Calculations on Ti3GaC (titanium gallium carbide) in No. 221 (-1.5% biaxial strain parallel to (001)) with vdW-DF yield an atomic volume of 14.6 Å³ per atom.
Calculations on the Mo-Mn-Ni compound MoMnNi2 in No. 139 with r²SCAN (remark: doubtful) yield an atomic volume of 12.2 Å³ per atom.
Calculations on Cs2HfF4Cl2 in C2/m with TM (remark: doubtful: it relaxed to a cell whose proportions differ from the given one's by over 8%) yield an atomic volume of 23.1 Å³ per atom.
Calculations on the Sc-Cu-Pd compound Sc3CuPd in No. 10 with vdW-DF3-opt2 yield an atomic volume of 19.8 Å³ per atom.
With TM, we obtain for the Nb-Pt compound NbPt3 in No. 221 an atomic volume of 15.5 Å³ per atom. In the lab, NbPt3 (P21/m) shows a volume of 15.35 Å³/atom (diffraction).
With PBEsol, we obtain for Mg4ZnSSe4 in P1 (-2% uniaxial strain along [001]) an atomic volume of 24.5 Å³ per atom.
Calculations on CClP in No. 107 (at a pressure of 1.5 GPa) with PBEsol+D3(BJ) yield an atomic volume of 24.2 Å³ per atom.
With MACE-MPA-0+D3(BJ) (machine-learned potential), we obtain for ordered Mg0.25Hg0.75S0.625Se0.375 in No. 156 (-1.2% biaxial strain parallel to (11-20)) an atomic volume of 26.2 Å³ per atom.
Calculations on ordered Mg0.25Hg0.5Zn0.25Te in No. 25 (under uniaxial strain of -2% in the [001] direction) with PET-OMat-S (machine-learned potential) yield an atomic volume of 34.2 Å³ per atom.
Calculations on CaMnCl4 (calcium manganese chloride) in No. 10 with rev-vdW-DF2 yield an atomic volume of 24.8 Å³ per atom.
With r²SCAN, we obtain for the Cu-Au-Li compound CuAuLi8 in No. 88 (+0.5% biaxial strain parallel to (001)) an atomic volume of 16.0 Å³ per atom.
Calculations on ordered Sn0.5Ge0.5 in No. 12 (-0.8% biaxial strain parallel to (001)) with GFN1-xTB (tight binding) yield an atomic volume of 28.0 Å³ per atom.
With r²SCAN+SOC, we obtain for Ti3Sn in Pm-3m (+2.4% biaxial strain in the (110) plane) an atomic volume of 18.5 Å³ per atom.
Calculations on ZrNiGe4 (zirconium nickel germanide) in No. 123 (+1% biaxial strain parallel to (001)) with MACE-MPA-0 (machine-learned potential) (remark: doubtful: it relaxed to a cell whose proportions differ from the given one's by over 8%) yield an atomic volume of 18.8 Å³ per atom.
Calculations on carbon dioxide in No. 15 (at a pressure of 1.5 GPa) with HSE06+D3(BJ) yield an atomic volume of 14.1 Å³ per atom. As measured, CO2 (Pa-3) at ambient pressure has a volume of 14.82 Å³/atom (150 K, diffraction).
With PBEsol+U, we obtain for O3-lithium chromium oxide (under uniaxial strain of +1.6% in the [0001] direction) (remark: not the ground state) an atomic volume of 9.0 Å³ per atom. When unstrained LiCrO2 (R-3m) is measured, the volume is 8.76 Å³/atom (diffraction).
Calculations on MgIr2Ga2 in P4/mbm (at 3 GPa) with LDA yield an atomic volume of 14.5 Å³ per atom.
Calculations on TiMoN2 (titanium molybdenum nitride) in No. 166 with MACE-MPA-0 (machine-learned potential) yield an atomic volume of 9.9 Å³ per atom.
With PET-OMat-S (machine-learned potential), we obtain for FeHOSe in No. 6 (remark: doubtful: it relaxed to a cell whose proportions differ from the given one's by over 8%) an atomic volume of 15.3 Å³ per atom.
Calculations on Sc3CoGa3Ge2 (scandium cobalt gallium germanide) in No. 189 (under uniaxial strain of +1.5% in the [1-100] direction) with HSE06 yield an atomic volume of 16.8 Å³ per atom.
Calculations on Ni5In3 in Cmmm (+1.6% biaxial strain in the (010) plane) with SevenNet-l3i5 (machine-learned potential) yield an atomic volume of 14.6 Å³ per atom.
With r²SCAN, we obtain for BCW4 in No. 13 (-1.5% biaxial strain parallel to (100)) an atomic volume of 12.6 Å³ per atom.
Calculations on methane in No. 217 (at a pressure of 1.5 GPa) with r²SCAN+D3(BJ) (remark: doubtful: two programs disagree under rVV10) yield an atomic volume of 7.6 Å³ per atom.
With SevenNet-0+D3(BJ) (machine-learned potential), we obtain for Sr2CaNSb in Imma an atomic volume of 25.6 Å³ per atom.